| compound | symmetry | case | functional | remark | volume [Å³/atom] | measured |
|---|---|---|---|---|---|---|
| YTa7O19 (yttrium heptatantalate) | P-6c2, hexagonal | +1% biaxial strain in the (0001) plane | PET-OMAD-S+D3(BJ) (machine-learned potential) | - | 12 | - |
| MoN (molybdenum mononitride) | P6_3/mmc, hexagonal | - | r2SCAN+SOC | - | 10 | MoN (P63mc): volume 10.01 Å³/atom (diffraction) |
| NaAs3O4Br2 | Amm2, orthorhombic | - | MACE-MPA-0 (machine-learned potential) | - | 16 | - |
| SrPtGe3 | I4mm, tetragonal | -1.5% biaxial strain in the (001) plane | r²SCAN | - | 20 | - |
| SrCuTeO6 | P-31c | - | BEEF-vdW | - | 14 | - |
| LiBaCoH6 | F-43m, cubic | - | r2SCAN-L | - | 11 | - |
| Sr2NdRuO6 | Fm-3m | - | SOGGA11 | doubtful | 14 | - |
| KAcCl4 | Imma, orthorhombic | - | MACE-MPA-0 (machine-learned potential) | - | 32 | - |
| InGa2B2Bi5 | R3m, rhombohedral | - | GGA-PBEsol | - | 28 | - |
| sulvanite-type Cu3NbTe4 | P-43m, cubic | - | GGA-PBEsol | - | 26 | - |
| In4Ga2P3As3 | P3m1 | - | r²SCAN | - | 25 | - |
| KAlSeTe | P21 | - | PET-OMat-S (machine-learned potential) | - | 33 | - |
| GeSb4Se7 | P-3m1 | +1.5% uniaxial strain along [1-100] | rev-vdW-DF2 | - | 26 | - |
| MoPdSe4 | P2_1/c, monoclinic | - | r²SCAN | - | 20 | - |
| C2H6Hg | P2_1/c, monoclinic | - | HSE06+D3 | - | 11 | - |
| In2AlP2As | P3m1, trigonal | +0.8% biaxial strain in the (0001) plane | PET-OMAD-S (machine-learned potential) | - | 25 | - |
| B5PAs4 | R3m, rhombohedral | - | SevenNet-l3i5 (machine-learned potential) | - | 14 | - |
| Xe | P63/mmc | at 2 GPa | r2SCAN+D3(BJ) | - | 47 | - |
| SnSi6C3 | R3m, rhombohedral | - | rev-vdW-DF2 | - | 15 | - |
| Ga2BNP2 | Cm, monoclinic | - | r²SCAN | - | 14 | - |
| Ag2Al | Pmmn, orthorhombic | -1% biaxial strain in the (001) plane | r²SCAN | - | 17 | - |
| C12H12N2Te2 | P-1 | - | PET-MAD-S 1.6+D3(BJ) (machine-learned potential) | - | 11 | volume 11.63 Å³/atom (93 K, diffraction) |
| C22H18O2 | P-1, triclinic | at 4 GPa | rVV10 | - | 8 | C22H18O2 (P-1) at ambient pressure: volume 9.35 Å³/atom (100 K, diffraction) |
| Mg2Y6N | Fm-3m, cubic | -0.8% biaxial strain in the (001) plane | r2SCAN+SOC | - | 27 | - |